Compound	Space group	Case	lab value	Functional	Result
antifluorite Rb2Se	Fm-3m	-	volume = 42.97 Å³/atom (diffraction)	r²SCANh	V/N 43.4 Å3/atom
KBaLaI6	P312	-	-	DFT (r2SCAN)	crystal density 3.27 g/cm³; signed distance to the hull of all other phases (positive above) 58 meV/atom; cohesion energy 3.41 eV atom⁻¹
Nb₂SiTe₄	Pbam	-	-	DFT (PBE)	crystal density 5.46 g/cm³; signed distance to the hull of all other phases (positive above) -31 meV/atom; cohesion energy 4.53 eV atom⁻¹
MgNb₂B₆	P6/mmm	-	-	DFT (r2SCAN)	K_0 226 GPa
ZrNbF₆	Fm3̄m	-	-	DFT (PBE)	enthalpy of formation -3.07 eV atom⁻¹
LiIrAl₂	Fm3̄m	-	volume = 13.54 Å³/atom (diffraction)	DFT (PBE)	V/N 13.8 Å3/atom
EuBi₂	I4₁/amd	-	-	DFT (r2SCAN)	V/N 32.0 Å3/atom
MgC₂O₄Cl₂	C2	-	-	r²SCAN+rVV10	enthalpy of formation -1.57 eV atom⁻¹
NaNiInF₆	P321	-	-	r²SCAN+U	enthalpy of formation -2.70 eV atom⁻¹
KPt2Zn2	P-3m1	-	-	DFT (r2SCAN)	K_0 40 GPa
ilmenite potassium metaantimonate	-	-	-	DFT (r2SCAN)	crystal density 4.51 g/cm³; signed distance to the hull of all other phases (positive above) 6 meV/atom; cohesion energy 4.16 eV atom⁻¹
CsLuMo₂O₈	P3̄m1	-	-	hybrid DFT (HSE06)	calculated minimum direct band gap 5.58 eV
γ-Fe2SiO4	Fd-3m	double counting: following, kelvin: 600	-	PBEsol+DMFT at 600 K	proportion of states on the magnetic ions at the poorer edge of the DMFT band gap, defined as 0 if the gap is absent or set by a broad band 61 %
Zr₂Pt₃Si	R3̄m	-	-	DFT (r2SCAN)	largest local moment 0.38 μB; spontaneous magnetization 0.14 T; modulus of the electron spin polarization P(E_F) 30 %; energy gain of the FM state over the most stable alternative spin configuration 3 meV per magnetic atom
CsKPbCl₆	F4̄3m	-	-	HSEsol	enthalpy of formation -1.42 eV atom⁻¹
NaAuF₆	R3̄	-	-	hybrid DFT (HSE06)	calculated VBM–CBM gap 4.68 eV
RbMo₃S₃	P6₃/m	-	-	r²SCAN+rVV10	crystal density 5.10 g/cm³; cohesion energy 4.96 eV atom⁻¹
Sc4RhPt6Ga6	Im-3m	-	-	DFT (r2SCAN)	V/N 16.3 Å3/atom
Os2HfSi	Fm-3m	-	-	DFT (r2SCAN)	magnetization M 0.00 μB per atom
PdRhF6	R-3	-	-	DFT (r2SCAN)	K_0 55 GPa
TlCuSe	P4/nmm	-	-	r²SCAN+rVV10	crystal density 8.61 g/cm³; signed distance to the hull of all other phases (positive above) 26 meV/atom; cohesion energy 3.35 eV atom⁻¹
Zr₅Si₂O₄S₄	I4/mmm	-	-	DFT (PBE)	magnetization M 0.00 μB per atom
Hf₂GeO₆	C2	-	-	DFT (PBE)	magnetization M 0.00 μB per atom
cesium dititanate	R3̄m	-	-	DFT (r2SCAN)	enthalpy of formation -2.81 eV atom⁻¹
Tl2LaBr5	Pbam	-	-	DFT (PBE)	magnetization M 0.00 μB per atom
Cu₃Mn₂O₄F₂	C2/m	-	-	DFT (r2SCAN)	largest local moment 2.93 μB; spontaneous magnetization 0.00 T; energy gain of the FM state over the most stable alternative spin configuration -15 meV per magnetic atom
CaFeGe	P4/nmm	-	-	DFT (r2SCAN)	crystal density 4.65 g/cm³; cohesion energy 3.95 eV atom⁻¹; N(E_F) 0.017 per eV per atom
ScBN₂	I4̄2d	-	-	TASK	calculated min. direct gap minus E_g (TASK mGGA) 0.03 eV
TiFeAs	Pnma	double counting: fixed, kelvin: 600	-	PBEsol+DMFT at 600 K with a fixed double counting, paramagnetic	DMFT spectral gap in the paramagnetic state 0.0 eV; ratio of the DMFT effective mass to the band mass 1.4; DMFT Sommerfeld coefficient C_el/T per formula unit 10.5 mJ/(mol K²); largest PM-state long-lived site magnetic moment along one axis calculated with DMFT 0.4 μB; largest single-axis instantaneous local moment from dynamical mean-field theory 1.79 μB
Ba₂IrH₅	Pmn2₁	-	-	DFT (r2SCAN)	V/N 16.5 Å3/atom
Rb3Au3Sb2	R-3m	-	volume = 32.49 Å³/atom (diffraction)	DFT (r2SCAN)	V/N 33.6 Å3/atom
V₂MoO₆F₄	Fmm2	-	-	r²SCAN+rVV10	V/N 13.1 Å3/atom